[B3PW91] Mg2MnCl6 in C2/m, No. 12, spins alternating (010) planes: maximum local spin moment = 4.550 Bohr magnetons
[PBEsol+U] NiCo2TiO6 in R3: maximum local spin moment = 2.184 Bohr magnetons
[HSE] NiOF3 in C2/m, No. 12, -2.4% uniaxial strain along [010], other dimensions held (remark: doubtful: the run may have ended in a false, metastable or unconverged electronic or spin state): maximum local spin moment = 1.176 Bohr magnetons
[HSE] LaFeC2 in Cc, No. 9, on the lattice of CeFeC2: maximum local spin moment = 1.782 Bohr magnetons
[LDA+U] ordered CrSeCl0.5I0.5 in Pmm2, No. 25, +2% biaxial strain in the (001) plane: maximum local spin moment = 3.125 Bohr magnetons
[PBEsol+U+SOC] FeBi2F8 in C2/m, +1% biaxial strain in the (001) plane: maximum local spin moment = 3.799 Bohr magnetons, maximum absolute site-resolved orbital moment m_orb = 0.087 Bohr magnetons
[r²SCAN] Gd2CN2O2 in P-3m1, No. 164: maximum local spin moment = 6.753 Bohr magnetons
[GGA-PBEsol] TiRhCoGe in R3m, No. 160, -0.8% biaxial strain in the (0001) plane: maximum local spin moment = 1.144 Bohr magnetons, ΔE vs. the undeformed cell = 1.949 meV per atom, direction-averaged in-plane stress σip (positive for tension) = -2.900 GPa
[B1WC] CoAs2O6 in P-31m, No. 162: maximum local spin moment = 2.730 Bohr magnetons; vs experiment: ordered moment = 2.66 μB (for Co, low-temperature neutron powder diffraction)
[PBEsol+SOC] Mn2GeCl6 in C2/m: maximum local spin moment = 4.432 Bohr magnetons, maximum absolute site-resolved orbital moment m_orb = 0.003 Bohr magnetons
[HISS] C20H12N4NiS8 in P-1, No. 2, at 4 GPa: maximum local spin moment = 0.144 Bohr magnetons
[GGA-PBEsol] ordered Ta0.75Nb0.25Co2Ga in Pm-3m, No. 221, spins alternating (110) planes: maximum local spin moment = 0.524 Bohr magnetons
[optPBE-vdW] Co3Sn2 in P4/mmm, No. 123, on the lattice of Co3Ga2: maximum local spin moment = 1.411 Bohr magnetons
[HSE] Sr2FeWO6 (strontium iron tungstate) in Fm-3m, No. 225, spins alternating (111) planes (remark: doubtful: the run may have ended in a false, metastable or unconverged electronic or spin state): maximum local spin moment = 0.000 Bohr magnetons; vs experiment: Sr2FeWO6 (P21/c): ordered moment = 3.86 μB (for Fe, 10 K, neutron powder diffraction)
[GGA-PBEsol] CuTiO3 (copper titanate) in P-1, No. 2: maximum local spin moment = 0.509 Bohr magnetons
[N12] CoSnBr6 in R-3: maximum local spin moment = 2.229 Bohr magnetons
[r²SCAN] Hf3VO8 in P-4m2, No. 115: maximum local spin moment = 1.110 Bohr magnetons
[rev-vdW-DF2+SOC] HfVBr6 in P-31m, No. 162, spins parallel: maximum local spin moment = 2.449 Bohr magnetons, maximum absolute site-resolved orbital moment m_orb = 0.016 Bohr magnetons
[optB88-vdW+U] CrIBr2 in C2, spins ferromagnetic: maximum local spin moment = 3.302 Bohr magnetons
[HSE06+D3(BJ)] MgVI4 in C2/m, No. 12, spins up-up-down: maximum local spin moment = 2.670 Bohr magnetons, energy with respect to the calculation started from parallel spins = 9.006 meV per V atom
[HSE] NiFe2Se4 in C2/m, No. 12, -2.25% biaxial strain in the (001) plane: maximum local spin moment = 3.231 Bohr magnetons
[GGA-PBEsol] Cs2NaVClF5 in I4mm, No. 107: maximum local spin moment = 1.778 Bohr magnetons
[r²SCAN] C8H28F10N4O2Ti2 in P21/c, No. 14, at 2.5 GPa (remark: not the ground state): maximum local spin moment = 0.704 Bohr magnetons
[WC] CrRuP in Pnma, No. 62: maximum local spin moment = 2.715 Bohr magnetons